DFT results

## tetragonal YRh₂Si₂ [I4/mmm]
r2SCAN results
spin polarisation of the current, negative for the minority spin: 0.00 %
lowest plasma frequency of any direction: 3.76 eV
highest plasma frequency of any direction: 5.31 eV
resistivity times mean free path: 15.3 10⁻¹⁶ Ω m²
resistivity times mean free path, along the best axis: 10.9 10⁻¹⁶ Ω m²
resistivity times mean free path, along the worst axis: 19.2 10⁻¹⁶ Ω m²

## orthorhombic LaIn₂ [Imma]
r2SCAN results
magnetic moment: 0.13 μB/atom

## orthorhombic CaMoO₃
r²SCAN+U+rVV10 results
theoretical least direct gap: 1.28 eV

## tetragonal Be₈AlSn₇As₁₆ [I4̄]
r²SCANh results
density: 5.08 g/cm³
energy above competing phases: 17 meV/atom

## (110)-oriented B1 InSb surface
r²SCAN+rVV10 results
surface energy: 0.65 J/m2

## (101̄1)-oriented rhombohedral Mn₃CoSi₄ surface [R3]
RPBE results
adsorption energy of N by RPBE: 0.02 eV

## monoclinic Mn₂TiSe₄ [Cm]
r2SCAN results
density: 5.33 g/cm³
energy above competing phases: 47 meV/atom
cohesive energy: 4.08 eV/atom
states at Fermi level: 0.10 per eV per atom

## monoclinic GaV₃O₉ [P2₁/m]
HSE06 with spin-orbit coupling where it matters, over all directions results
electron effective mass: 1.20 m_e

## Nb3Ga2 [P4/mbm], no spin
r2SCAN results
volume: 16.7 Å³/atom
experiment: Nb3Ga2 (P4/mbm): volume 16.77 Å³/atom (diffraction)

## NaGaTe2 [I4/mcm], (110) surface
r²SCAN+rVV10 results
ionization potential: 3.99 eV

## monoclinic Li₃Cr₂VO₆ [C2/m]
r2SCAN results
volume: 8.7 Å³/atom

## (110)-oriented tetragonal CdSb₂ surface [I4₁22]
r²SCAN+rVV10 results
adsorption energy of H2O by the try's functional: -0.59 eV

## HfZnAl [Cmmm], (511) surface
r2SCAN results
surface energy: 1.87 J/m2

## zinc-blende InP [F-43m], (110) surface
HSE06, as a correction to r²SCAN+rVV10 results
ionisation energy by HSE06: 5.56 eV
electron affinity by HSE06: 3.96 eV
experiment: ionisation energy 5.69 eV ((110) face, photothreshold), electron affinity 4.38 eV (single crystal, (110) face, photoelectric threshold minus gap)

## Pb5TeO8 [P21/c]
HSE06 results
magnetic moment: 0.00 μB/atom

## ZnGa2SiSb4 [I-42m], (102) surface
HSE06, as a correction to r²SCAN+rVV10 results
ionisation energy by HSE06: 4.83 eV
electron affinity by HSE06 at the most stable face: 3.83 eV